DFT results

| compound | symmetry | system | functional | remark | volume [Å³/atom] | experiment |
|---|---|---|---|---|---|---|
| monoclinic Ge3Sb2Se3Te3 | #12 | +0.8% equibiaxial strain in (001) | DFT-LDA | - | 26.3 | - |
| tetragonal titanium nickel silicide (TiNiSi2) | #123 | +1.5% equibiaxial strain in (001) | DFT (PBE) | - | 13.1 | - |
| tetragonal magnesium nickel hydride (MgNiH2) | #123 | +2% equibiaxial strain in (001) | DFT (PBEsol) | - | 8.5 | - |
| In2Al3P2As3 | R3m | -1% biaxial strain in the (11-20) plane | RPBE | - | 25.2 | - |
| NaH | Fm-3m | - | PET-OMat-S (machine-learned potential) | - | 14.1 | volume 14.53 Å³/atom (diffraction) |
| Cu2ZnZrSe4 | I-42m | - | DFT (PBEsol) | - | 22.6 | - |
| orthorhombic BaO3Ti | - | -2.4% uniaxial strain parallel to [100] | DFT (PBE) | - | 13.6 | unstrained BaO3Ti (Amm2): volume 12.85 Å³/atom (diffraction) |
| tetragonal GeHfO8Zr2 | #115 | under 10 GPa | DFT (PBE) | - | 10.6 | - |
| trigonal tin carbide (Sn3C) | #156 | - | vdW-DF-C09 | - | 23.8 | - |
| VNi2 | I4/mmm | - | DFT (PBE) | - | 11.6 | VNi2 (Immm): volume 11.57 Å³/atom (diffraction) |
| NbCrC | P4/nmm | - | MACE-MPA-0 (machine-learned potential) | - | 11.8 | - |
| tetragonal Fe-Co-Ni compound Fe2CoNi | #123 | - | MEAM (force field) | doubtful: it relaxed to a cell whose proportions differ from the given one's by over 8% | 11.4 | - |
| tetragonal strontium lanthanum gallium oxide (SrLaGaO4) | #107 | +1% uniaxial strain parallel to [110] | DFT (PBEsol) | - | 13.2 | - |
| Cu3Ni5 | I4/mmm | - | EAM (force field) | - | 11.2 | - |
| monoclinic zirconium iodide (ZrI4) | #13 | -1.2% uniaxial strain parallel to [100] | PET-OMAD-S+D3(BJ) (machine-learned potential) | - | 35.1 | - |
| monoclinic platinum palladium silicide (Pt3PdSi4) | #6 | - | PET-OMat-S (machine-learned potential) | - | 15.3 | - |
| tetragonal Ag-Au-Sn compound AgAuSn | #139 | +3% uniaxial strain parallel to [110] | MACE-MPA-0 (machine-learned potential) | - | 21.4 | - |
| tetragonal Mn-Co compound MnCo7 | #123 | -1.2% equibiaxial strain in (001) | PET-OMat-S (machine-learned potential) | - | 10.9 | - |
| tetragonal europium strontium sulfide (EuSrS2) | #123 | - | DFT (PBE) | - | 26.5 | - |
| trigonal scandium gallium nitride (Sc2GaN3) | #164 | - | DFT (PBE) | - | 10.9 | - |
| rock-salt SSn | #225 | +2% equibiaxial strain in (001) | DFT (PBEsol) | - | 24.4 | unstrained SSn (Fm-3m): volume 24.39 Å³/atom (diffraction) |
| monoclinic Ag-In compound AgIn | #12 | -1.5% equibiaxial strain in (001) | r²SCAN+SOC | - | 20.7 | - |
| rhombohedral ordered In1.5Ga0.5O3 | #146 | -3% equibiaxial strain in (0001) | DFT (PBE) | - | 12.0 | - |
| Zn2SSe | P3m1 | -2.4% biaxial strain in the (0001) plane | DFT (PBEsol) | - | 20.1 | - |
| Zr2Ni | I4/mcm | at 2 GPa | EAM (force field) | - | 17.5 | Zr2Ni (I4/mcm) at ambient pressure: volume 18.32 Å³/atom (diffraction) |
| VSnSe4 | P2/m | -4.5% uniaxial strain along [010] | rVV10 | - | 23.8 | - |
| aluminum nitride (AlN) | - | +0.75% uniaxial strain parallel to [11-20] | MEAM (force field) | - | 10.5 | unstrained AlN (P63mc): volume 10.43 Å³/atom (diffraction) |
| tetragonal Hf-Au compound HfAu2 | #139 | under 2 GPa | MACE-MPA-0 (machine-learned potential) | - | 18.4 | - |
| Ag2NiSn | Fm-3m | - | DFT (PBEsol) | - | 16.2 | - |
| orthorhombic CoGeNiSi | #26 | -1.5% uniaxial strain parallel to [100] | DFT (PBE) | - | 12.7 | - |
| orthorhombic Ag-Ni-Sn compound Ag5NiSn2 | #59 | +0.8% equibiaxial strain in (100) | PET-OMat-S (machine-learned potential) | - | 18.4 | - |
| spinel MgO4Ti2 | - | +2% equibiaxial strain in (001) | MACE-MPA-0 (machine-learned potential) | - | 11.2 | - |